DFT results

formula	space group	method	result	lab value
hexagonal YAuGe	P63mc	MS2	lattice constant a 4.407 Å; lattice constant c 7.293 Å	a = 4.41, c = 7.309 Å (diffraction)
CdI2-type CoBr2	-	r2SCAN, Reuss's bound, as under hydrostatic pressure	bulk modulus 11 GPa	bulk modulus = 24.9 GPa
mohite (Cu2SnS3)	-	DFT (PBEsol)	volume 19.5 Å³ per atom	volume = 20.06 Å³/atom (293 K, diffraction)
corundum (Al2O3)	-	B3LYP	isotropic shear modulus 156 GPa; isotropic Young's modulus 387 GPa; isotropic Poisson's ratio 0.240; elastic constant C11 486 GPa; elastic constant C12 160 GPa; elastic constant C13 111 GPa	shear modulus = 152 GPa (corundum, ceramic, 99.5% purity), Young's modulus = 386 GPa (sapphire), Poisson's ratio = 0.22 (α), C11 = 495 GPa (sapphire, 293 K), C12 = 158 GPa (sapphire, single crystal), C13 = 116 GPa (trigonal (rhombohedral), single crystal)
double perovskite La2MgTiO6	-	DFT (PBE)	energy of formation -3.25 eV per atom	-
alpha-P4S3	Pnma	optB88-vdW	computed band gap 2.36 eV	-
w-InN	-	BLYP	lattice constant a 3.625 Å; lattice constant c 5.877 Å	a = 3.53, c = 5.7 Å (wurtzite, powder X-ray diffraction)
β-PdH	-	revPBE	bulk modulus 164 GPa	bulk modulus = 159 GPa (X-ray diffraction to 100 GPa)
cubic BaF2	Fm-3m	MS2	lattice constant a 6.186 Å	a = 6.2 Å (cubic, 300 K)
orthorhombic CsBi3Se5	Pnma	optB88-vdW	volume 33.1 Å³ per atom	volume = 32.86 Å³/atom (293 K, diffraction)
tetragonal PtHg	P4/mmm	r2SCAN+rVV10, corrected for spin-orbit coupling	energy of formation -0.05 eV per atom	-
rock-salt AgF	Fm-3m	HSE06+D3	highest phonon at Γ with LO-TO splitting 308 cm⁻¹; LO phonon at Γ 308 cm⁻¹	zone-centre LO phonon = 9.6 THz (NaCl structure)